Simulation summary

formula	space group	system	theory	remark	result	expt.
rhombohedral YRhH₆	R-3m	-	DFT (PBEsol)	-	lowest optical phonon at the zone centre (negative if imaginary) 75.84 cm⁻¹	-
tetragonal NaAgGa₂Te₄	I-4	(001) plane strained biaxially by -0.75%	HSE06 hybrid DFT	-	lowest optical phonon at the zone centre (negative if imaginary) 28.83 cm⁻¹	-
trigonal Ge₂SnS₂Se₄	P3m1	-	TASK	-	electron effective mass 0.42 m_e	-
tetragonal Sc₃TiIn₄	I4/mmm	-	HSE06 hybrid DFT	-	lowest optical phonon at the zone centre (negative if imaginary) 79.66 cm⁻¹	-
MgZr3	P-6m2	-	HISS+SOC	-	theoretical band gap 0.00 eV	-
Pb6SiO8	F-43m	-	DD-r2SCANH	-	theoretical smallest direct gap 4.052 eV; median energy of the optical transitions 7.258 eV	-
Cd2Zn3O5	I-4m2	-	GAM	-	formation energy -1.13 eV/atom	-
WC-type NbN	-	(10-10) plane strained biaxially by -1%	mBEEF	-	volume 10.5 Å³/atom	unstrained NbN (P-6m2): volume 10.44 Å³/atom (diffraction)
cubic MgScCuZn	F-43m	-	vdW-DF3-opt1	-	formation energy -0.29 eV/atom	-
Pt4AgTiCu4	Pmmm	-	r2SCAN meta-GGA	-	formation energy -0.36 eV/atom	-
tetragonal AgCuIn₂Te₄	I-4	-	r2SCAN meta-GGA	-	volume 32.1 Å³/atom	-
orthorhombic CsAlSeS	Ama2	-	r2SCAN meta-GGA	doubtful	hole mass (harmonic mean over directions) 2.940 m_e	-
hexagonal VS₂	P6₃mc	-	rVV10	-	lowest optical phonon at the zone centre (negative if imaginary) 30.77 cm⁻¹	-
tetragonal CdZnPb₂As₄	I-4	-	PET-OMat-S (machine-learned potential)	-	elastic constant C44 27.52 GPa; Poisson's ratio (Hill average) 0.304; longitudinal speed of sound in a polycrystal 3.356 km/s; transverse speed of sound in a polycrystal 1.779 km/s; elastic Debye temperature 191.7 K	-
Ag2TeS	Cmc21	-	AM05	-	volume 23.7 Å³/atom	-
cubic Ba₂Sb	Fm-3m	-	DFT-LDA	-	lowest optical phonon at the zone centre (negative if imaginary) 79.01 cm⁻¹	-